First-principles data

Compound  Space group  System  Functional  Remark  Result  experiment
monoclinic MoTa₂W₃  #10  -  r²SCAN  -  mean atomic volume 16.4 Å3/atom  -
Ba2YTaO6  C2/m  on the lattice of Ba2LaTaO6  PBEsol  -  computed minimum direct band gap 3.414 eV  unstrained Ba2YTaO6 (Fm-3m): band gap 4.6 eV (powder, diffuse reflectance)
VIr  Pm-3m  -  LDA  -  net magnetization 0.54 μB per atom  -
monoclinic Be₂Si₂As₃P  #5  -  r²SCAN  -  electron band mass 0.39 m₀  -
rhombohedral Ca₂Cu₃Sn  #166  at the lattice parameters of Ca₂Pt₃Sn  vdW-DF3-opt1  -  near-Fermi-level density of states (DOS, window half-width ≈ 0.2 eV) 0.442 states/eV per atom  -
rhombohedral CaZrSb₂  #160  -  optB86b-vdW  doubtful: it includes the strain energy of another functional's geometry  ΔHf -0.79 eV atom⁻¹  -
monoclinic Sc₂Ge₂S₇  #12  -  PBEsol  -  mh* (harmonic average over directions) 0.447 m₀; Hill-averaged shear modulus GH 24.29 GPa; Young's modulus E in the Hill approximation 63.37 GPa; isotropic Poisson ratio (VRH) 0.304; polycrystalline P-wave velocity 5.309 km/s  -
tetragonal Sr₄ZnIn  #123  -2.4% [001] uniaxial strain  r²SCAN  -  average lateral strain 0.641 %  -